Computed values

Calculations on Cr2HF (P-4m2) with PBE (remark: not the ground state) yield a density of states within about 0.2 eV of the Fermi energy of 1.122 states/eV per atom, an average electron speed at the Fermi level of 1.518 10⁵ m/s, a spin polarization ratio near the Fermi energy of 64.63 % and a highest spin magnetic moment among all atomic sites of 2.462 μB.
With PBEsol, we obtain for Cs2LiSbBr6 (Amm2, no. 38) a CBM effective mass of 0.14 mₑ.
With r2SCAN, we obtain for InGaNAs (P3m1, no. 156) a density of states within about 0.2 eV of the Fermi energy of 0.215 states/eV per atom.
With PBEsol, we obtain for GaScO3 (Cm, no. 8) ([001], [010] shear strain component = +3.6%) (remark: doubtful) a m_h* (harmonic average over directions) of 2.078 mₑ.
With r2SCAN, we obtain for CdAl4O7 (C2/c, no. 15) (+1.2% uniaxial deformation along [100]) an atomic volume of 12 A^3/atom.
With r2SCAN, we obtain for Zr3Mo3C2N4 (P-3m1, no. 164) an atomic volume of 12 A^3/atom.
With PBEsol, we obtain for rocksalt SiC (Fm-3m, no. 225) (ε_biax = +1% in the (001) plane) a density of states within about 0.2 eV of the Fermi energy of 0.147 states/eV per atom, an E(ε) − E(0) of 2.045 meV/atom, a mean in-plane normal stress in the tension-positive convention of 4.064 GPa and an average electron speed at the Fermi level of 4.995 10⁵ m/s.
Calculations on Li6NiV2F18 (C2/m, no. 12) with r2SCAN yield a total magnetic moment per atom of 0.1 Bohr magnetons per atom.
With PBEsol, we obtain for IrRu7Ge2Si6 (Pm, no. 6) (remark: doubtful: it includes the strain energy of another functional's geometry) a formation enthalpy of -0.5 eV/atom.
Calculations on body-centered cubic V with MACE-MPA-0 (machine-learned potential) yield a Voigt–Reuss–Hill shear modulus of 20.26 GPa, a VRH Young's modulus of 58.63 GPa, a C11 of 270.4 GPa, a C12 of 142.3 GPa, a C44 of 6.91 GPa and a ν (Hill average) of 0.447. In the lab, V (Im-3m) shows a shear modulus of 46.7 GPa (A2), a Young's modulus of 128 GPa (293 K), a C11 of 228 GPa (single crystal, 300 K), a C12 of 119 GPa (single crystal, 300 K), a C44 of 42.6 GPa (bcc, 298 K) and a Poisson's ratio of 0.36 (commercial-purity metal).
With MACE-MPA-0 (machine-learned potential), we obtain for Ge2BiSb3Te8 (Cm, no. 8) (-0.8% uniaxial deformation along [100]) an E(ε) − E(0) of 0.221 meV/atom and a uniaxial stress (+ tensile, − compressive) of -0.260 GPa.
Calculations on CuRuPCl (Pmm2) with PBE+D3(BJ) yield a density of states within about 0.4 eV of the Fermi energy of 0.694 states/eV per atom.
Calculations on GaSbSe2Te (R3m) with LDA yield a lowest optical-branch frequency at the BZ center (negative for an imaginary mode) of 45.19 cm^-1.
Calculations on Pb4SnSeTe4 (Imm2, no. 44) with PET-OMat-S (machine-learned potential) yield an atomic volume of 34 A^3/atom.
With GFN1-xTB (tight binding), we obtain for Sn3Ge6Si (R3m, no. 160) a C44 of 23.78 GPa.
Calculations on Na6BiAs (P4/mmm, no. 123) with PBE yield an incompressibility of 21 GPa.